Calculations on CoFe<sub>3</sub>Mn<sub>2</sub> (space group C2/m, No. 12) (+0.8% biaxial strain in the (001) plane) with PBEsol (remark: doubtful) yield a lattice parameter a of 7.858 Å, a length of lattice vector b of 3.462 Å, a c-axis lattice parameter of 4.898 Å, a calculated density of 8.902 g cm⁻³, an average nearest-neighbor distance ⟨d<sub>NN</sub>⟩ of 2.421 Å and a shortest Fe–X distance (X in the first shell) of 2.428 Å.
With DD-RSH-CAM, we obtain for BiGaO<sub>3</sub> (space group P4mm, No. 99) a computed energy gap of 3.54 eV.
With PBEsol, we obtain for LaMn<sub>2</sub>NSi (space group Cmcm, No. 63) (+1.5% uniaxial strain along [100], other dimensions held) a maximum local spin moment of 1.968 μ_B.
In the lab, AgInSe2 (chalcopyrite, I-42d) shows a band gap of 1.23 eV (200 K, optical absorption). With WC, we obtain for AgInSe<sub>2</sub> (space group R-3m, No. 166) a computed energy gap of 0.00 eV.
With PBEsol, we obtain for F<sub>6</sub>PbV (space group R-3m, No. 166) a net magnetization of 0.12 μB per atom.
With PBEsol, we obtain for Bi-IV (space group Cmce) (+4.5% uniaxial strain along [001]) an axial stress under uniaxial loading (tensile positive) of 2.001 GPa.
With LDA, we obtain for InNi<sub>6</sub>Sb (space group P4/mmm, No. 123) (remark: doubtful: it includes the strain energy of another functional's geometry) a formation energy from the elements of -0.16 eV per atom.
Calculations on Co<sub>2</sub>CrNPd (space group P4/mmm, No. 123) with PET-OMat-S (machine-learned potential) yield an isotropic shear modulus μ (Hill approximation) of 91.32 GPa, a polycrystalline Young's modulus (Hill) of 232.4 GPa, a c<sub>11</sub> of 310.7 GPa, a c<sub>12</sub> of 136.3 GPa, a c<sub>13</sub> of 84.08 GPa and a c<sub>33</sub> of 305.8 GPa.
Calculations on CuLaS<sub>3</sub>Sr (space group Cmcm, No. 63) (+0.8% uniaxial strain along [010]) with r²SCAN yield a lattice parameter a of 4.047 Å, a length of lattice vector b of 13.07 Å, a c-axis lattice parameter of 10.83 Å, a calculated density of 4.478 g cm⁻³, an average nearest-neighbor distance ⟨d<sub>NN</sub>⟩ of 2.554 Å and a shortest La–X distance (X in the first shell) of 2.868 Å.
Calculations on arsenopyrite-type RhSb<sub>2</sub> with CAM-B3LYP yield a computed lowest direct band-gap energy E<sub>dir</sub> of 2.449 eV.
Calculations on Te<sub>3</sub>Ti (space group P4/mmm, No. 123) with PBEsol yield a lattice parameter a of 4.259 Å, a c-axis lattice parameter of 6.053 Å, a calculated density of 6.514 g cm⁻³, an average nearest-neighbor distance ⟨d<sub>NN</sub>⟩ of 3.011 Å, a shortest Te–X distance (X in the first shell) of 3.011 Å and a maximum first-shell bond length around tellurium of 3.026 Å.
With LDA, we obtain for Pt3Cu2 (space group R-3m) (remark: doubtful: it includes the strain energy of another functional's geometry) a formation energy from the elements of -0.09 eV per atom.
Calculations on GeRh<sub>5</sub> (space group C2/m, No. 12) (at 6 GPa) with r²SCAN yield a DOS within ~0.2 eV of E<sub>F</sub> of 1.077 states/eV per atom.
Calculations on As<sub>2</sub>MoTi (space group Pmc2<sub>1</sub>, No. 26) with PET-OMat-S (machine-learned potential) yield a formation energy from the elements of -0.57 eV per atom.
Calculations on AgCu<sub>2</sub>Pt<sub>2</sub> (space group I4mm, No. 107) with PET-OMat-S (machine-learned potential) yield a c<sub>44</sub> of 74.49 GPa, a VRH Poisson's ratio of 0.346, a polycrystalline longitudinal sound velocity of 4.035 km s⁻¹, an isotropic aggregate V<sub>S</sub> of 1.957 km s⁻¹ and a Debye characteristic temperature from elastic data of 268.7 K.
Calculations on AlLa<sub>2</sub>LuO<sub>6</sub> (space group I4/m, No. 87) with r²SCAN yield a median optical transition energy of 8.781 eV.
Calculations on CeFeGe<sub>2</sub>Mn (space group I-4m2, No. 119) with PBEsol (remark: doubtful) yield a net magnetization of 0.59 μB per atom.
With PET-OMat-S (machine-learned potential), we obtain for Ag<sub>9</sub>InSn<sub>2</sub> (space group P-6m2, No. 187) a V/N of 19.8 Å^3/atom.
Calculations on AgAu<sub>3</sub>Cu<sub>10</sub>Mg<sub>2</sub> (space group Cm, No. 8) with PBEsol yield a formation energy from the elements of 0.00 eV per atom.
With PBEsol, we obtain for Hf2Mo2TiO10 (space group R3m) a formation energy from the elements of -2.73 eV per atom.
Calculations on As<sub>2</sub>CdS<sub>4</sub> (space group R-3m, No. 166) with r²SCAN+D3(BJ) yield a hole effective mass m<sub>h</sub>* harmonically averaged over directions of 0.650 m0.
Calculations on IrNi<sub>3</sub>Ru<sub>4</sub> (space group P2/m, No. 10) with MACE-MPA-0 (machine-learned potential) yield an incompressibility of 270 GPa.
With r²SCAN-L, we obtain for NbW<sub>2</sub> (space group Fd-3m, No. 227) a DOS within ~0.2 eV of E<sub>F</sub> of 1.101 states/eV per atom.
Calculations on AuIn<sub>2</sub>Ni (space group P3m1, No. 156) with LDA (remark: doubtful) yield an average Fermi velocity of 5.410 10⁵ m/s.